Computed values

formula  space group  case  measured  functional  net magnetic moment μ [Bohr magnetons per atom]
infinite-layer LaNiO2  -  -3% biaxial strain in (100), no Poisson relaxation  -  MN15-L  0.15
CrRu2Pb  R-3m, No. 166  same cell size and shape as CrRu2Sn  -  optB86b-vdW  0.00
NiRhF6  R-3, No. 148  +2.4% equibiaxial strain in (0001)  -  DFT (r2SCAN)  0.38
RuPt3Ni2  P3m1, No. 156  same cell size and shape as RuCo3Ni2  -  rMS-RPBEl  0.29
CrTe2  Cmcm  -  CrTe2 (P-3m1): saturation moment per atom = 0.5667 μB  hybrid DFT (HSE06)  0.00
CrWMo2Pt8  I4/mmm, No. 139  -  -  hybrid DFT (HSE06)  0.06
Mo2Co3Ni  P-6m2  -  -  r2SCAN-L  0.67
YCo2P2  I4/mmm, No. 139  -0.8% equibiaxial strain in (100)  -  AM05  0.25